Compound & Space group & System & Functional & Remark & Result & measured \\
\hline
CaIn2SnO6 & R3 & - & DFT (LDA) & - & conduction-band effective mass 0.24 m0 & - \\
orthorhombic AsBiGaIn & I2$_{1}$2$_{1}$2$_{1}$, no. 24 & - & DFT-HSE06 & doubtful: it includes the strain energy of another functional's geometry & E$_{form}$ -0.2 eV/atom & - \\
Mn2CoGa & F-43m & +3.6% biaxial strain in the (001) plane & mBEEF & - & magnetic moment 2.0 μB/atom & unstrained Mn2CoGa (F-43m): saturation moment per atom 0.5125 μB (polycrystal, 5 K, SQUID VSM magnetisation) \\
rhombohedral CdMgPd$_{3}$Si & R3m, no. 160 & +0.8% uniaxial strain along [1-100] & DFT (LDA) & - & average DOS within approximately ±0.2 eV of the Fermi level 0.218 states/eV per atom & - \\
Zr2N2O & I4/mmm & - & WC & - & E$_{form}$ -2.4 eV/atom & - \\
sanmartinite (zinc tungstate) & - & - & DD-r2SCANH & - & calculated bandgap 5.0 eV & - \\
tetragonal AlGaLi$_{2}$O$_{4}$ & I$\bar{4}$, no. 82 & - & PET-MAD-S 1.6 (machine-learned potential) & without LO-TO splitting & highest phonon wavenumber at q = 0 (without LO–TO splitting) 740 1/cm & - \\
AlBN2 & P-4m2 & - & DD-RSH-CAM & - & calculated bandgap 5.2 eV & - \\